First-principles data

compound & space group & case & observed & method & remark & result \\
\hline
B2 CoFe & Pm$\bar{3}$m & - & volume 11.66 Å³/atom (diffraction) & PBEsol & - & volume 11.0 Å³ per atom \\
monoclinic Zn$_{3}$Al & C2/m & biaxially strained by -1% in the (010) plane & - & SevenNet-0 (machine-learned potential) & - & lowest optical phonon at the zone centre (negative if imaginary) 62.51 cm⁻¹ \\
Hg2Zn6S5Se3 & P3m1 & - & - & PBEsol & - & elastic constant C44 20.06 GPa; Poisson's ratio (Hill average) 0.337; longitudinal speed of sound in a polycrystal 4.196 km/s; transverse speed of sound in a polycrystal 2.083 km/s; elastic Debye temperature 249.2 K \\
orthorhombic LaBrI$_{2}$ & Cmcm & biaxially strained by -1.5% in the (010) plane & - & HSE06+D3 & - & computed band gap 3.20 eV \\
rhombohedral MgAl$_{2}$SnO$_{6}$ & R3 & biaxially strained by +1.5% in the (0001) plane & - & PBEsol & - & computed band gap 3.06 eV \\
GaAl3As2PSb & Pm & -1% biaxial strain in the (001) plane & - & PBEsol & without LO-TO splitting & highest zone-center phonon 408 cm⁻¹ \\
Nb2GaAl3 & R-3m & at 3 GPa & - & r2SCAN+SOC & - & volume 15.3 Å³ per atom \\
orthorhombic Lu$_{2}$Zn$_{2}$Al$_{4}$SiGe & Amm2 & at the lattice parameters of La$_{2}$Zn$_{2}$Al$_{4}$SiGe & - & PBEsol & - & density of states within about 0.2 eV of the Fermi level 0.529 states/eV per atom \\
alpha-quartz SiO$_{2}$ & P3$_{2}$21 & pressure: 1.5 GPa & SiO2 (quartz, P3121) at ambient pressure: band gap 9.0 eV (approximate) & HSE06 & - & computed band gap 7.85 eV \\
Sc2InN3 & Immm & +1.6% biaxial strain in the (010) plane, other dimensions held & - & PET-MAD-S 1.6 (machine-learned potential) & - & energy relative to the unstrained cell 8.380 meV/atom; mean in-plane stress, positive in tension 6.804 GPa \\
monoclinic MgCdZnSe$_{2}$S & C2 & - & - & r2SCAN-L & - & hole mass (harmonic mean over directions) 0.428 m_e \\
orthorhombic TiTaCo$_{2}$Si$_{2}$ & Amm2 & biaxially strained by -2.4% in the (010) plane & - & PBEsol & - & lowest optical phonon at the zone centre (negative if imaginary) 104.4 cm⁻¹ \\
orthorhombic Hf$_{3}$NbN$_{4}$ & Pmmm & - & - & BLYP & - & density of states within about 0.2 eV of the Fermi level 0.349 states/eV per atom \\
Fe6ZnSi & P4/mmm & - & - & HSE06 & - & volume 12.4 Å³ per atom \\
rhombohedral CdHfN$_{2}$ & R$\bar{3}$m & biaxially strained by -1.6% in the (0001) plane & - & LDA & - & volume 11.9 Å³ per atom \\
rhombohedral YAgOS & R$\bar{3}$m & - & - & LDA & - & hole mass (harmonic mean over directions) 1.400 m_e \\
tetragonal Ac$_{2}$SeSBr$_{2}$ & P$\bar{4}$m2 & - & - & PET-OMat-S (machine-learned potential) & - & shear modulus (Hill average) 12.16 GPa; Young's modulus (Hill average) 33.37 GPa; elastic constant C11 59.24 GPa; elastic constant C12 51.32 GPa; elastic constant C13 23.21 GPa; elastic constant C33 77.36 GPa \\
tetragonal Ba$_{2}$Sr$_{2}$InGa$_{3}$Al$_{4}$ & I4mm & - & - & r²SCAN & - & density of states within about 0.4 eV of the Fermi level 0.290 states/eV per atom \\
orthorhombic NbTiVSi$_{6}$ & Fmm2 & - & - & r²SCAN & - & phonon-limited resistivity at 300 K 27.2 μΩ cm \\
Hf2SnPtSe8 & P2/m & +2.4% uniaxial strain along [100] & - & r2SCAN+D3(BJ) & - & lattice constant a 6.620 Å; lattice constant b 3.741 Å; lattice constant c 12.11 Å; density 7.214 g/cm³; mean distance to the nearest neighbour 2.626 Å; shortest distance from Se to its first shell of neighbours 2.542 Å \\
Zr2WTa3 & R-3m & - & - & r2SCAN+rVV10+SOC & - & volume 19.6 Å³ per atom \\
beta1-Cu$_{3}$Al & Fm$\bar{3}$m & - & - & EAM (force field) & - & lowest optical phonon at the zone centre (negative if imaginary) 224.1 cm⁻¹ \\
orthorhombic K$_{2}$AgSb & Cmcm & uniaxial [100] strain of -1.5% & - & PBEsol & doubtful & static dielectric constant 12.0 \\
hexagonal ZrNbAs$_{2}$ & P$\bar{6}$m2 & - & - & PET-OMat-S (machine-learned potential) & - & formation energy -0.77 eV per atom \\